{"compound": "ilmenite-type zinc metatitanate", "space_group": "R-3", "method": "GW (G0W0 from r²SCAN)", "theoretical smallest direct gap [eV]": 5.005, "measured": "band gap = 3.1 eV"}
{"compound": "ScVO4 (scandium orthovanadate)", "space_group": "P2/c", "method": "r²SCANh", "theoretical smallest direct gap [eV]": 3.258, "measured": "ScVO4 (I41/amd): optical gap = 3.49 eV (77 K, lowest band of the luminescence excitation spectrum)"}